wurtzite InN
functional: HSE06 hybrid DFT
computed Eg^dir: 0.558 eV
lab value: band gap = 0.7 eV (approximate)

TiO2 [No. 62], (010) biaxial strain, ε = +1%
functional: Buckingham (force field)
remark: doubtful: it relaxed to a cell whose proportions differ from the given one's by over 8%
volume: 17 Å³ per atom
lab value: unstrained TiO2 (P42/mnm): volume = 10.41 Å³/atom (diffraction)

TaNbN2 [Pmm2], +1% biaxial strain in the (010) plane
functional: DFT (PBE)
volume: 11 Å³ per atom

ScInN2 [No. 166], ε_[0001] = +1.6%, uniaxial
functional: DFT (PBEsol)
computed band-gap energy: 1.7 eV

Hf2Si3C4Ge [No. 160]
functional: rev-vdW-DF2
DOS within ~0.2 eV of EF: 0.171 states/eV per atom

VSnSe4, 2D slab, +0.75% in-plane biaxial strain
functional: DFT (PBE)
DOS within ~0.2 eV of EF: 0.498 states/eV per atom
DOS spin polarization near EF: 62.78 %
largest local magnetic moment (spin contribution): 0.971 Bohr magnetons
E(ε) − E(0): 0.831 meV atom⁻¹
average in-plane stress σ2D (+ tensile, − compressive): 0.538 N/m

SiO2 [No. 46], (001) biaxial strain, ε = +2%
functional: DFT (PBEsol)
cell parameter a: 10.06 Å
length of lattice vector b: 8.787 Å
cell parameter along the c axis: 5.177 Å
mass density: 1.744 g/cm3
mean NN distance: 1.621 Å
minimum distance from O to its nearest neighbors: 1.618 Å
lab value: unstrained SiO2 (amorphous, fused quartz): density = 2200 kg/m³ (298 K)

LiSbO2 [No. 156], at a pressure of 2 GPa
functional: PBE+D3(BJ)
cell parameter a: 3.812 Å
mass density: 4.663 g/cm3
mean NN distance: 2.098 Å
ΔV/V0: -3.360 %

Cu2GaAlS4 [No. 82]
functional: vdW-DF2
CBM effective mass: 0.17 m_0

LiAg2 [No. 164]
functional: DFT (PBEsol)
remark: without LO-TO splitting
ω_max(Γ): 358 cm^-1

rock salt SrS [No. 225]
functional: r2SCAN meta-GGA
Poisson's ratio (Voigt–Reuss–Hill average): 0.226
polycrystalline longitudinal elastic wave velocity vl: 5.257 km/s
transverse wave speed cT in a polycrystalline solid: 3.128 km/s
Debye temperature from elastic constants: 341.0 K

Ga2BP3 [No. 44]
functional: r2SCAN meta-GGA
volume: 17 Å³ per atom

Hf2ZrC2N [No. 156]
functional: PET-MAD-S 1.6 (machine-learned potential)
min. optical phonon freq. at Γ (imag. as negative): 105.0 cm^-1

AuNiIn8 [C222]
functional: MACE-MPA-0 (machine-learned potential)
E_form: -0.1 eV per atom

Au3Mg2 [P-3m1]
functional: DFT (PBE)
DOS within ~0.2 eV of EF: 0.331 states/eV per atom

CdHgSeTe [No. 160], (0001) biaxial strain, ε = +2%
functional: Stillinger-Weber (force field)
E(ε) − E(0): 6.336 meV atom⁻¹
⟨σ∥⟩ (tension positive): 1.631 GPa

SiWO5 [No. 6]
functional: DFT (PBE)
remark: doubtful
directionally averaged hole effective mass (harmonic mean): 3.673 m_0

Cd4Hg2S3Se3 [P3m1]
functional: rSCAN
remark: doubtful: the gap is so narrow that the bands may be inverted
CBM effective mass: 0.06 m_0

PtFe5 [No. 65]
functional: DFT (PBE)
mass density: 10.41 g/cm3
mean NN distance: 2.478 Å
cell parameter a: 4.187 Å
length of lattice vector b: 12.39 Å
cell parameter along the c axis: 2.918 Å
average nearest-neighbor distance at the 12-coordinate Fe site: 2.657 Å

Mn2Fe3Co3 [No. 25]
functional: MEAM (force field)
G_VRH: 66.49 GPa
Young's modulus E in the Hill approximation: 179.4 GPa
Poisson's ratio (Voigt–Reuss–Hill average): 0.349
polycrystalline longitudinal elastic wave velocity vl: 5.958 km/s
transverse wave speed cT in a polycrystalline solid: 2.866 km/s
Debye temperature from elastic constants: 423.2 K

2H-SiC, (10-10) biaxial strain, ε = -0.8%
functional: PET-OMAD-S (machine-learned potential)
volume: 10 Å³ per atom
lab value: unstrained SiC (P63mc): volume = 10.34 Å³/atom (diffraction)

Fe2PtPd [No. 65]
functional: WC
net magnetic moment μ: 1.6 μB per atom

K2Mn2O3 [No. 14]
functional: r2SCAN meta-GGA
net magnetic moment μ: 0.0 μB per atom

PbSnO3 [No. 161]
functional: DFT (PBE)
volume: 14 Å³ per atom
lab value: PbSnO3 (Fd-3m): volume = 15.39 Å³/atom (diffraction)